Computed values

Measurements on Li2RhAl (F-43m) find a = 6.011 Å (diffraction).
Q: What does GGA-PBEsol give for cubic Li₂RhAl in F4̄3m?
A: The theoretical density is 4.568 g/cm³, the mean nearest-neighbor separation is 2.570 Å, the unit-cell edge length a is 5.935 Å and the average distance from the Al site to its 8 nearest neighbors is 2.570 Å.

Q: What does GGA-PBEsol give for rhombohedral SbAlN₂ in R3̄m?
A: The theoretical density is 6.337 g/cm³, the mean nearest-neighbor separation is 2.185 Å, the unit-cell edge length a is 3.126 Å, the unit cell dimension c is 16.42 Å and the average distance from the Sb site to its 6 nearest neighbors is 2.465 Å.